DFT results

Hg7 S3 Te4 [R3m] / Stillinger-Weber (force field) / volume per atom: 29.7 Å3/atom
CdSnGeO5 [C2/c] / vdW-DF-cx (remark: doubtful: it includes the strain energy of another functional's geometry) / ΔE_f: -1.65 eV/atom
C5H10CdN4O4S2 [P212121] / PBEsol+D3(BJ) / theoretical electronic band gap: 3.52 eV
Hf1 Pt1 [Pmma] / r2SCAN / density of states within about 0.2 eV of the Fermi energy: 0.643 states/eV per atom / mean carrier speed at the Fermi energy: 4.571 10⁵ m/s
Co2 Ir3 Mo1 [P-6m2], on the lattice of MoCu3Co2 / HLE17 / density of states within about 0.2 eV of the Fermi energy: 0.728 states/eV per atom / spin polarization ratio near the Fermi energy: -30.94 % / maximum local spin moment: 1.818 μ_B
O8 Sb2 Sr3 [R-3m], +2% biaxial strain in the (0001) plane / PBEsol (remark: doubtful) / harmonic mean of the directional hole effective masses: 2.799 m0
ordered Si0.5Ge0.5C [P3m1], at 8 GPa / r2SCAN / harmonic mean of the directional hole effective masses: 0.566 m0
PAt3 [R-3], +0.75% biaxial strain in the (0001) plane / DD-PBE0 / theoretical electronic band gap: 1.75 eV
Ca1 Cu1 In1 S3 [Cmcm] / r2SCAN / theoretical smallest direct gap: 1.113 eV
barium chromate(V) (Ba3Cr2O8) [R-3m], +0.75% biaxial strain in the (10-10) plane / HSE06 / net magnetic moment μ: 0.15 Bohr magnetons per atom
I1 La1 Ni1 O6 [P312] / HISS / volume per atom: 13.3 Å3/atom
Mo3 Re1 Sn4 W4 [Amm2] / HSE06 / volume per atom: 18.3 Å3/atom
Hf1 Ir6 Sn1 [Cmmm], P4/mmm order / PBEsol / density of states within about 0.4 eV of the Fermi energy: 0.769 states/eV per atom
C1 Si1 Y3 [Pm-3m] / HSE06 / volume per atom: 21.9 Å3/atom
SrV10O15 [Cmce], +2% uniaxial strain along [010] / r2SCAN (remark: doubtful) / maximum local spin moment: 1.732 μ_B / uniaxial tensile stress (negative in compression): 3.448 GPa
Pu2O2S [P-3m1], +2.4% uniaxial strain along [0001], other dimensions held / WC / maximum local spin moment: 4.594 μ_B
Ga2Te2ClBr [P-1], P-1 order with 50% unlike pairs / r²SCAN+D3(BJ) / ΔE_f: -0.78 eV/atom
TiMnFePt [F-43m], +1.5% biaxial strain in the (001) plane / r2SCAN (remark: doubtful) / density of states within about 0.2 eV of the Fermi energy: 0.510 states/eV per atom / mean carrier speed at the Fermi energy: 2.900 10⁵ m/s / spin polarization ratio near the Fermi energy: -6.07 % / maximum local spin moment: 3.759 μ_B / local orbital moment on the most magnetic species: 0.027 μ_B / E_strain: 3.214 meV/atom
CdFeIr2 [Fm-3m] / HSE06 / density of states within about 0.2 eV of the Fermi energy: 0.257 states/eV per atom / spin polarization ratio near the Fermi energy: 12.19 % / maximum local spin moment: 3.606 μ_B
Al4 As1 In2 P1 Sb4 [Cm], +3.38% shear strain between [001] and [010] / r²SCAN0 / theoretical smallest direct gap: 1.013 eV
Co3 U1 [R-3m], +3% biaxial strain in the (0001) plane / LDA / volume per atom: 12.8 Å3/atom
C10H8N2 [P21/c], +1% uniaxial strain along [001] / HSE06+D3 / volume per atom: 10.5 Å3/atom; vs experimental value: unstrained C10H8N2 (P21/c): volume 10.67 Å³/atom (100 K, diffraction)
Magnéli phase Ti9O17, +2% biaxial strain in the (010) plane / r2SCAN / volume per atom: 10.8 Å3/atom; vs experimental value: unstrained Ti9O17 (P-1): volume 10.45 Å³/atom (diffraction)
Na2AlH5 [P4/mmm] / PBEsol / ΔE_f: -0.15 eV/atom
Ca2NbN3 [C2/c], -3% biaxial strain in the (010) plane / HSE06 / theoretical smallest direct gap: 3.359 eV
ordered Na0.25Li0.75AuBr2 [R-3m] / r²SCANh / theoretical electronic band gap: 3.86 eV
Ag1 Br6 Pd1 [C2/m] / r²SCAN+D3(BJ) / density of states within about 0.2 eV of the Fermi energy: 0.346 states/eV per atom
CsAsCl6 [F-43m] / r2SCAN / Poisson's ratio ν_H in the Hill approximation: 0.328 / longitudinal wave speed c_L in a polycrystal: 1.924 km/s / polycrystalline transverse sound velocity: 0.973 km/s / θ_D from the mean sound velocity: 100.2 K
Mg1 O12 Sr3 Zr4 [P-42m] / HSE06+BSE / E_b^exc of the direct-exciton ground state: 0.524 eV / refractive index at 589 nm including excitonic effects: 2.177
Ca6 Hf1 S8 [Fm-3m], -3% uniaxial strain along [111] / r2SCAN / effective mass of electrons: 0.56 m0
PbRhO3 [P63/mmc], on the lattice of BaRhO3 / r2SCAN (remark: doubtful) / k at 193 nm: 1.982
Bi2 Li3 Sc1 [P-3m1] / r²SCAN-L (remark: doubtful: it includes the strain energy of another functional's geometry) / ΔE_f: -0.63 eV/atom